Calculated properties

Within HISS, tetragonal AgCuSr2 (P4/mmm) (remark: without LO-TO splitting) is found to have an ω_max(Γ) of 113 cm⁻¹.

tetragonal Re8Mo (I4/mmm) was studied in r2SCAN meta-GGA (remark: without LO-TO splitting), where its ω_max(Γ) equals 212 cm⁻¹.

Within HSE06+D3(BJ), Al4TeSeS2 (R3m) (remark: without LO-TO splitting) is found to have an ω_max(Γ) of 486 cm⁻¹.

cubic Zr3ScN (Pm-3m) was studied in r2SCAN meta-GGA (remark: without LO-TO splitting), where its ω_max(Γ) equals 469 cm⁻¹.

Within HSE06 hybrid DFT, tetragonal ordered Ta0.5Nb0.5Mo3 (P4/mmm) (+2% biaxial strain in the (100) plane) (remark: without LO-TO splitting) is found to have an ω_max(Γ) of 260 cm⁻¹.

Within optB88-vdW, ScHfMo4 (F-43m) (remark: without LO-TO splitting) is found to have an ω_max(Γ) of 330 cm⁻¹.

Within PET-MAD-S 1.6 (machine-learned potential), tetragonal CdPb2S2Se (I4/mmm) (remark: without LO-TO splitting) is found to have an ω_max(Γ) of 199 cm⁻¹.

Within EAM (force field), monoclinic Al2Ag2Mg (C2/m) (at 4.5 GPa) (remark: doubtful: it relaxed to a cell whose proportions differ from the given one's by over 8%; without LO-TO splitting) is found to have an ω_max(Γ) of 276 cm⁻¹.

Hf2ZrWN4 (Pmm2) was studied in PET-MAD-S 1.6 (machine-learned potential) (remark: without LO-TO splitting), where its ω_max(Γ) equals 662 cm⁻¹.

Within DFT (PBEsol), trigonal Al2BPAs2 (P3m1) (at 3 GPa) (remark: without LO-TO splitting) is found to have an ω_max(Γ) of 658 cm⁻¹.

monoclinic GaAlIn2As2Sb2 (Pm) (-3% biaxial strain in the (001) plane) was studied in r2SCAN meta-GGA (remark: without LO-TO splitting), where its ω_max(Γ) equals 342 cm⁻¹.

FeCo3 (R-3m) was studied in DFT (PBEsol) (remark: without LO-TO splitting), where its ω_max(Γ) equals 298 cm⁻¹.

fluorite-type nickel disilicide (+2.25% biaxial strain in the (110) plane, other dimensions held) was studied in MACE-MPA-0 (machine-learned potential) (remark: without LO-TO splitting), where its ω_max(Γ) equals 258 cm⁻¹.

orthorhombic boron sulfide (B2S3) (Cmc21) was studied in r2SCAN+D3(BJ) (remark: without LO-TO splitting), where its ω_max(Γ) equals 726 cm⁻¹.

Within PET-OMat-S (machine-learned potential), tetragonal Cu3Ti5 (P-4m2) (remark: without LO-TO splitting) is found to have an ω_max(Γ) of 296 cm⁻¹.

rhombohedral Ga4InPAs4 (R3m) (+0.75% biaxial strain in the (0001) plane) was studied in HSE06 hybrid DFT (remark: without LO-TO splitting), where its ω_max(Γ) equals 364 cm⁻¹.

Within HSE06 hybrid DFT, cubic Cu4PdCa (F-43m) (remark: without LO-TO splitting) is found to have an ω_max(Γ) of 269 cm⁻¹.

Within DFT (PBEsol), orthorhombic CuIrTi (Cmcm) (remark: without LO-TO splitting) is found to have an ω_max(Γ) of 295 cm⁻¹.

chalcopyrite SnMgP2 (+3.6% uniaxial strain along [110]) was studied in r2SCAN+D3(BJ)-ATM (remark: without LO-TO splitting), where its ω_max(Γ) equals 361 cm⁻¹.

Within r2SCAN meta-GGA, MnP-type tungsten phosphide (+2% biaxial strain in the (010) plane, other dimensions held) (remark: without LO-TO splitting) is found to have an ω_max(Γ) of 397 cm⁻¹.

Within r2SCAN meta-GGA, C2Ge7Si3 (P3m1) (remark: without LO-TO splitting) is found to have an ω_max(Γ) of 642 cm⁻¹.

tetragonal SnFCl (P4/nmm) was studied in r2SCAN meta-GGA (remark: without LO-TO splitting), where its ω_max(Γ) equals 288 cm⁻¹.

Within SevenNet-l3i5 (machine-learned potential), trigonal ZrSrP2O8 (P-3) (remark: without LO-TO splitting) is found to have an ω_max(Γ) of 1141 cm⁻¹.

Within r2SCAN+D3(BJ)-ATM, orthorhombic K3Rb3OSe2 (Fmm2) (remark: without LO-TO splitting) is found to have an ω_max(Γ) of 355 cm⁻¹.

Within DFT (PBEsol), orthorhombic Ga2InZn3Pd3Rh3 (Cmm2) (at 2 GPa) (remark: without LO-TO splitting) is found to have an ω_max(Γ) of 244 cm⁻¹.

Within DFT (PBEsol), orthorhombic HgAg2SiSe4 (Pmn21) (remark: without LO-TO splitting) is found to have an ω_max(Γ) of 407 cm⁻¹.

Within MACE-MPA-0 (machine-learned potential), tetragonal digallium pentatelluride (Ga2Te5) (I4/m) (+0.75% uniaxial strain along [100]) (remark: without LO-TO splitting) is found to have an ω_max(Γ) of 205 cm⁻¹.

orthorhombic CuV5 (Cmmm) was studied in PET-OMAD-S (machine-learned potential) (remark: without LO-TO splitting), where its ω_max(Γ) equals 278 cm⁻¹.

Within rVV10, Sb2SSeTe (P21/m) (+3% biaxial strain in the (010) plane, other dimensions held) (remark: without LO-TO splitting) is found to have an ω_max(Γ) of 246 cm⁻¹.

Within r2SCAN meta-GGA, Cd2Sn2As2BiSb (C2) (at 0.5 GPa) (remark: without LO-TO splitting) is found to have an ω_max(Γ) of 205 cm⁻¹.

Within HSE06 hybrid DFT, CaCuO2 (P4/mmm) (+0.75% uniaxial strain along [110]) (remark: without LO-TO splitting) is found to have an ω_max(Γ) of 587 cm⁻¹. Experimentally, CaCuO2 (infinite-layer, P4/mmm) has a highest zone-centre phonon of 573 cm⁻¹ (film, 300 K, infrared reflectivity).

Within MEAM (force field), dhcp palladium (+1.6% uniaxial strain along [11-20], other dimensions held) (remark: without LO-TO splitting) is found to have an ω_max(Γ) of 186 cm⁻¹.